Simulation summary

When ZnPbSe₂ (P3m1) (pressurized to 2 GPa) is calculated with DFT-PBE, the volume is 29 Å³/atom.
When CoNi3Cu2Sn2 (Pm) is calculated with DFT-PBEsol, the volume is 13 Å³/atom.
We ran MACE-MPA-0 (machine-learned potential) on Ga6PN5 (P31m) (+1% biaxial strain in the (0001) plane) and found that its volume is 13 Å³/atom.
We ran PET-MAD-S 1.6 (machine-learned potential) on PtTiSi (Pnma) and found that its volume is 15 Å³/atom.
When LaYAl2O6 (I-42m) (-2.4% uniaxial strain along [100]) is calculated with DFT-PBEsol, the volume is 10 Å³/atom.
We ran DFT-r2SCAN on ordered In₀.₈₇₅Al₀.₁₂₅P₀.₈₇₅As₀.₁₂₅ (Pm) and found that its volume is 25 Å³/atom.
We ran DFT-r2SCAN on Al₈NiCuMo₂ (P4/mmm) and found that its volume is 17 Å³/atom.
When half-Heusler MnNiSb is calculated with MACE-MPA-0 (machine-learned potential), the volume is 17 Å³/atom. Experiment gives it a volume of 17.29 Å³/atom (diffraction).
When Sn₈CuAg (C222) is calculated with DFT-r2SCAN, the volume is 25 Å³/atom.
We ran PBEsol+SOC on rock-salt CsCl (Fm-3m) (-1% biaxial strain in the (001) plane) and found that its volume is 40 Å³/atom. Experiment gives unstrained CsCl (Fm-3m) a volume of 43.24 Å³/atom (diffraction).
We ran AM05 on SnAs₂S₂Te₂ (I4̄m2) and found that its volume is 25 Å³/atom.
We ran rigid-ion Morse (force field) on zirconia (P4₂/nmc) (under uniaxial strain of -1% in the [100] direction) (remark: doubtful: this method may have relaxed the cell to another structure than the given one) and found that its volume is 11 Å³/atom. Experiment gives unstrained ZrO2 (P42/nmc) a volume of 11.13 Å³/atom (diffraction).
When AgAu₂Co (C2/m) (under uniaxial strain of -0.8% in the [100] direction) is calculated with EAM (force field), the volume is 15 Å³/atom.
When cesium strontium bromide (P1) (pressurized to 4 GPa) is calculated with DFT-PBE, the volume is 37 Å³/atom.
When Ta3WC4 (P-1) (C2/m order with 42% unlike pairs) is calculated with DFT-r2SCAN, the volume is 11 Å³/atom.
When 9R-zinc sulfide is calculated with MACE-MPA-0 (machine-learned potential), the volume is 20 Å³/atom. As measured, ZnS (4-layer polytype, P63mc) has a volume of 19.81 Å³/atom (diffraction).
We ran DFT-PBEsol on ordered PbS₀.₄Se₀.₆ (Immm) (pressurized to 0.5 GPa) and found that its volume is 27 Å³/atom.
When Ta3NbCr2N6 (Pm) (spins ferromagnetic) is calculated with DFT-PBE, the volume is 11 Å³/atom.
We ran SevenNet-l3i5 (machine-learned potential) on ordered Sc₀.₆In₀.₂Ga₀.₂N (R3m) and found that its volume is 12 Å³/atom.
When SrSc2NbO6 (R32) (at 1.5 GPa) is calculated with r²SCAN+SOC, the volume is 13 Å³/atom.
We ran DFT-PBEsol on ReMg₄N₄ (P4̄3m) (biaxially strained by -1.5% in the (001) plane) and found that its volume is 12 Å³/atom.
We ran PBE+U on Pt₆EuB₄ (P3̄m1) and found that its volume is 16 Å³/atom.
We ran RPBE on wurtzite CuCl (P63mc) and found that its volume is 21 Å³/atom. In the lab, it shows a volume of 21.25 Å³/atom (diffraction).
We ran DFT-PBEsol on MgMnO2 (P3m1) (remark: not the ground state) and found that its volume is 13 Å³/atom.
We ran GFN1-xTB (tight binding) on alpha-germanium and found that its volume is 24 Å³/atom. In experiments on it, the volume is 22.64 Å³/atom (298 K, diffraction).
When Sn₂C₃Si₃ (Cm) (under uniaxial strain of +1.5% in the [001] direction) is calculated with PET-OMat-S (machine-learned potential), the volume is 16 Å³/atom.
We ran DFT-PBE on AlInZn₃O₆ (R3m) (biaxially strained by -1% in the (0001) plane) and found that its volume is 12 Å³/atom.
When ordered Mg₀.₅Zn₀.₅PC (Pmm2) is calculated with DFT (LDA), the volume is 16 Å³/atom.
When cubic Laves phase LaAl2 (Fd-3m) is calculated with DFT (LDA), the volume is 21 Å³/atom.
We ran DFT-r2SCAN on hcp copper and found that its volume is 11 Å³/atom. When Cu (Fm-3m) is measured, the volume is 11.81 Å³/atom (diffraction).
When Nb5MoC3P3 (P3m1) is calculated with PET-MAD-S 1.6 (machine-learned potential), the volume is 13 Å³/atom.
When MoRuP (P6̄2m) is calculated with DFT-PBEsol, the volume is 13 Å³/atom.